First-principles data

Compound & Symmetry & System & Method & Result & measured \\
\hline
AgIn$_{3}$Sb$_{2}$Te$_{2}$ & Cmm2, No. 35 & - & r2SCAN+rVV10 & formation energy -0.23 eV/atom & - \\
cubic antiperovskite MgNi$_{3}$C & - & (211) surface & r2SCAN & surface energy 2.04 J/m2 & - \\
Sc2S & R-3m & - & r2SCAN & magnetic moment 0.00 μB/atom & - \\
Y$_{2}$Ni$_{5}$Si$_{3}$ & Ibam, No. 72 & - & r2SCAN & shear modulus 47 GPa; Young's modulus 127 GPa & - \\
La$_{2}$Rh$_{7}$ & R$\bar{3}$m, No. 166 & - & r2SCAN & magnetic moment 0.00 μB/atom & - \\
HfTe4 & P4/mcc & - & HSE06 & formation energy -0.61 eV/atom & - \\
Sillén-type BaBiO$_{2}$Br & Cmcm, No. 63 & - & r2SCAN & volume 23.4 Å³/atom & - \\
HoGeSi & Cmcm, No. 63 & - & LDA & shear modulus 58 GPa; Young's modulus 143 GPa & - \\
Bi$_{2}$AsS & R$\bar{3}$m, No. 166 & (0001) surface & r2SCAN+rVV10 & surface energy 0.27 J/m2 & - \\
Sr$_{7}$Pb$_{3}$N$_{2}$ & Cmmm, No. 65 & - & HSE06 & calculated band gap 0.00 eV & - \\
CdAlAsSe & R3m, No. 160 & - & r2SCAN & electronic permittivity by r2SCAN 7.46 & - \\
Y$_{4}$ThPd$_{15}$ & P4/mmm, No. 123 & - & r2SCAN & volume 17.4 Å³/atom & - \\
Zn$_{3}$Mo$_{2}$O$_{9}$ & P2$_{1}$/m, No. 11 & - & r2SCAN+rVV10 & volume 14.3 Å³/atom & volume = 14.68 Å³/atom (diffraction) \\
LiSnTe$_{2}$ & R$\bar{3}$m, No. 166 & - & r2SCAN & density 5.71 g/cm³; energy above competing phases 26 meV/atom; cohesive energy 2.90 eV/atom; states at Fermi level 0.30 per eV per atom & - \\
Cu$_{2}$HgSiTe$_{2}$S$_{2}$ & C2, No. 5 & (100) surface & r2SCAN+rVV10 & semilocal electron affinity 4.15 eV; semilocal ionisation energy 4.56 eV & - \\
Fe$_{14}$CoGa & Cmmm, No. 65 & - & r2SCAN & elongation of the equilibrium shape 1.01; flatness of the equilibrium shape 1.016; mean surface energy of the equilibrium shape 2.47 J/m²; formation energy of a 5 nm particle 0.163 eV per atom; sphericity of the equilibrium shape 0.97 & - \\
PtVO$_{4}$ & Cmmm, No. 65 & - & r2SCAN+U & largest atomic moment 0.84 μB; magnetisation 0.00 T; lead of parallel spins over the best other order -17 meV per magnetic atom & - \\
Sr$_{2}$SnO$_{4}$ & P4$_{2}$/ncm, No. 138 & - & HSE06 & volume 14.8 Å³/atom & - \\
AgMg$_{2}$GaTe$_{4}$ & I$\bar{4}$2m, No. 121 & (110) surface & r2SCAN & surface energy 0.33 J/m2 & - \\
Na2AgF4 & P21/c & - & r2SCAN & volume 13.5 Å³/atom & - \\
Ac$_{2}$S$_{3}$ & Pnma, No. 62 & (100) surface & r2SCAN & surface energy 0.51 J/m2 & - \\
NbRhP & Pnma, No. 62 & H interstitial defect & r2SCAN & binding energy of one added H atom -0.89 eV; volume that one added H atom takes up 3.6 Å³; change of the cell's net moment with one H atom added 0.00 μB & - \\
Mn$_{3}$Al$_{2}$B$_{2}$ & Cmmm, No. 65 & treated as non-magnetic & r2SCAN & calculated band gap 0.00 eV & - \\
ordered ZnTe$_{0.25}$Se$_{0.75}$ & R3m, No. 160 & - & r2SCAN & magnetic moment 0.00 μB/atom & - \\